First-principles data

## cubic Fe2HfAl [Fm-3m]
r2SCAN meta-GGA results
formation energy: -0.17 eV per atom

## μ-Nb6Ni7
r2SCAN meta-GGA results
formation energy: -0.21 eV per atom

## SrCu5Ga7 [Imm2]
r2SCAN meta-GGA results
surface energy of the lowest termination of the easiest face: 0.67 J/m²
work function of the lowest termination of the easiest face: 3.56 eV

## orthorhombic Zn2PN3 [Cmc21]
HSE06 hybrid DFT results
calculated band gap: 4.17 eV
experiment: band gap = 3.7 eV (powder, diffuse reflectance)

## monoclinic V16Se15Br [Cm]
r2SCAN meta-GGA results
net magnetic moment: 0.00 μB per atom

## orthorhombic lanthanum dysprosium oxide (LaDyO3) [Pnma]
r2SCAN meta-GGA results
bulk modulus: 148 GPa

## trigonal CaAg2S2 [P-3m1], (10-13) slab
r2SCAN meta-GGA results
surface energy: 0.52 J/m²

## orthorhombic KSn3As3 [Pnma]
HSE06 hybrid DFT results
calculated band gap: 0.87 eV

## Y8Sc7InO24 [P-1], (20-3) surface
r2SCAN meta-GGA results
surface energy: 1.39 J/m²

## B2 IrAl
RPA on RPBE's orbitals, for r²SCAN's lowest face results
surface energy by the RPA: 2.20 J/m²

## monoclinic CaY2Te4 [P2/m]
r²SCAN+rVV10 results
volume: 34.2 Å³ per atom

## tetragonal Fe5Ni2 [I4/mmm], (001) slab
the study of adsorption in BEEF-vdW (on RPBE's structures) results
spread of the adsorption energy of O over BEEF-vdW's ensemble: 0.18 eV

## triclinic TlY17Ir6O36 [P1], no spin
r²SCANh results
volume: 13.7 Å³ per atom

## tetragonal UCoAs2 [P4/nmm], (101) slab
r2SCAN meta-GGA results
work function: 4.59 eV

## hexagonal Zn2GaO2N [P63mc]
HSE06 hybrid DFT results
calculated least direct gap: 2.46 eV
calculated band gap with spin-orbit coupling: 2.45 eV
density: 5.82 g/cm³
energy above competing phases: 4 meV/atom

## Zn4MnIn2Te8 [I-4m2]
HSE06 hybrid DFT results
calculated least direct gap: 1.47 eV

## orthorhombic CsLaZnTe3 [Cmcm]
HSE06+D3 results
calculated band gap: 2.12 eV
experiment: band gap = 2.12 eV (orthorhombic, approximate)

## ScSeBr [Pmmn], interstitial H
r²SCAN+rVV10, against HSE06's band edges results
defect's deepest level, from the nearer band edge: 0.89 eV
defect's donor level, below the conduction-band bottom: 0.89 eV
defect's acceptor level, above the valence-band top: 1.48 eV
formation energy of interstitial H⁺ at the valence-band top: 0.54 eV

## Ba7SrTa32O88 [P312]
r2SCAN meta-GGA results
density: 7.98 g/cm³
energy above competing phases: 11 meV/atom
cohesive energy: 7.26 eV/atom

## tetragonal ZrVSi [P4/nmm], (111) slab
the study of adsorption in HSE06+D4 (starting from r²SCAN's structures) results
adsorption energy of O by HSE06+D4: -2.717 eV

## orthorhombic DyMoB4 [Pbam]
r²SCAN+rVV10 results
density: 7.96 g/cm³
energy above competing phases: -43 meV/atom

## tetragonal MnCoAl2 [P4/mmm], (102) slab
BEEF-vdW, on RPBE's structures results
adsorption energy of H by BEEF-vdW: -0.49 eV
adsorption energy of S by BEEF-vdW: -2.12 eV
adsorption energy of H less that of S by BEEF-vdW: 1.63 eV

## Ba5Co5O14 [P-3m1]
r2SCAN meta-GGA results
formation energy: -2.07 eV per atom

## rhombohedral V3MoO6 [R3]
r²SCAN+U results
largest atomic moment: 1.61 μB
magnetisation: 0.00 T
lead of parallel spins over the best other order: -64 meV per magnetic atom

## orthorhombic Cd2SiAs4 [Pnma], (001) slab
RPBE results
remark: on (001), C nearest to Cd, O to As and Cd
energy of CO2's fragments side by side in RPBE: 1.85 eV

## tetragonal CuGa3As2Te2 [P-4m2]
r²SCAN+rVV10 results
elongation of the equilibrium shape: 1
flatness of the equilibrium shape: 1.358
share of the equilibrium shape on its main form of face: 56 %
mean surface energy of the equilibrium shape: 0.67 J/m²
formation energy of a 5 nm particle: -0.231 eV per atom
sphericity of the equilibrium shape: 0.93

## Mg3O2(OH)2 [P-3m1]
r²SCAN+rVV10 results
net magnetic moment: 0.00 μB per atom

## monoclinic Cu2Hg3S4 [P21/c]
HSE06 hybrid DFT results
calculated least direct gap: 1.43 eV
calculated band gap with spin-orbit coupling: 1.40 eV

## rhombohedral Nd2InTe [R-3m]
r²SCAN+rVV10 results
volume: 32.0 Å³ per atom

## orthorhombic BaAu3In3 [Pmmn], (120) slab
r²SCAN+rVV10 results
surface energy: 0.90 J/m²

## tetragonal YRh4Ge6 [I-42m]
r2SCAN meta-GGA results
formation energy: -0.60 eV per atom

## monoclinic Co3O2F4 [P21/c]
r²SCAN+rVV10 results
largest atomic moment: 2.64 μB
magnetisation: 0.00 T
lead of parallel spins over the best other order: -226 meV per magnetic atom